{"formula": "BiCdO2Br", "sg": "I4mm, tetragonal", "observed": "BiCdO2Br (alloy, I4/mmm): band gap = 2.76 eV (nanostructure, diffuse reflectance)", "xc": "HSE", "theoretical energy band gap [eV]": 2.64}
{"formula": "TlCd4AsSe4", "sg": "R3m, rhombohedral", "case": "without spin polarization", "xc": "r²SCAN+rVV10", "theoretical energy band gap [eV]": 0.00}
{"formula": "CsTlTa2O6", "sg": "Imma, orthorhombic", "xc": "HSE", "theoretical energy band gap [eV]": 2.22}
{"formula": "Rb2SrS4", "sg": "I-42d, tetragonal", "xc": "r²SCAN", "theoretical energy band gap [eV]": 1.68}
{"formula": "Ag4Zr3O8", "sg": "R-3m", "xc": "GGA-PBE", "theoretical energy band gap [eV]": 1.89}
{"formula": "BeGeAs2", "sg": "I-42d, tetragonal", "xc": "HSE", "theoretical energy band gap [eV]": 1.30}
{"formula": "AgIn5S8", "sg": "F-43m, cubic", "observed": "AgIn5S8 (alloy, Fd-3m): band gap = 1.84 eV (ellipsometry)", "xc": "r²SCAN", "theoretical energy band gap [eV]": 0.45}
{"formula": "Ca2TiSiO6", "sg": "Fm-3m, cubic", "xc": "r²SCANh", "theoretical energy band gap [eV]": 3.80}
{"formula": "TlScS2", "sg": "P63/mmc, hexagonal", "observed": "band gap = 1.51 eV (optical)", "xc": "HSE", "theoretical energy band gap [eV]": 1.43}
{"formula": "BaZrSe3", "sg": "Pnma", "xc": "HSE", "theoretical energy band gap [eV]": 1.35}
{"formula": "SrZnOTe", "sg": "P63mc, hexagonal", "xc": "HSE", "theoretical energy band gap [eV]": 2.81}
{"formula": "NaAlS2", "sg": "P-3m1", "xc": "HSE", "theoretical energy band gap [eV]": 3.71}
{"formula": "Rb2Mn2Co2H13", "sg": "Cm, monoclinic", "xc": "r²SCAN", "theoretical energy band gap [eV]": 0.00}
{"formula": "caesium hydroxide", "sg": "Pnma, orthorhombic", "xc": "HSE", "theoretical energy band gap [eV]": 5.55}
{"formula": "Ag2Te4IBr", "sg": "C2, monoclinic", "xc": "HSE", "theoretical energy band gap [eV]": 1.50}
{"formula": "PbCeCl6", "sg": "P-31c, trigonal", "xc": "r²SCAN+rVV10", "theoretical energy band gap [eV]": 1.07}
{"formula": "calcium hafnium oxide", "sg": "Imma, orthorhombic", "xc": "r²SCANh", "theoretical energy band gap [eV]": 5.49}
{"formula": "YCuS2", "sg": "P212121, orthorhombic", "xc": "HSE", "theoretical energy band gap [eV]": 2.33}
{"formula": "ZrNiAs", "sg": "P-62m", "xc": "r²SCAN", "theoretical energy band gap [eV]": 0.00}
{"formula": "NaAsSeS", "sg": "Cc, monoclinic", "xc": "r²SCAN", "theoretical energy band gap [eV]": 1.28}
{"formula": "Hg2SnSe4", "sg": "Pmn21, orthorhombic", "xc": "HSE", "theoretical energy band gap [eV]": 1.08}
{"formula": "NaBeP", "sg": "P63/mmc, hexagonal", "xc": "DD-RSH-CAM", "theoretical energy band gap [eV]": 2.56}
{"formula": "Li2BiO2I", "sg": "Amm2, orthorhombic", "xc": "r²SCAN+rVV10", "theoretical energy band gap [eV]": 2.25}
{"formula": "Ga4P5H3", "sg": "P1, triclinic", "xc": "r²SCAN", "theoretical energy band gap [eV]": 1.91}
{"formula": "TlBiF4", "sg": "P21", "xc": "r²SCAN", "theoretical energy band gap [eV]": 4.23}
{"formula": "Ti2SiO6", "sg": "C222, orthorhombic", "xc": "HSE", "theoretical energy band gap [eV]": 5.39}
{"formula": "triberyllium diphosphide", "sg": "Ia-3, cubic", "xc": "HSE", "theoretical energy band gap [eV]": 1.47}
{"formula": "TiWCl6", "sg": "C2", "xc": "r²SCAN+U", "theoretical energy band gap [eV]": 1.72}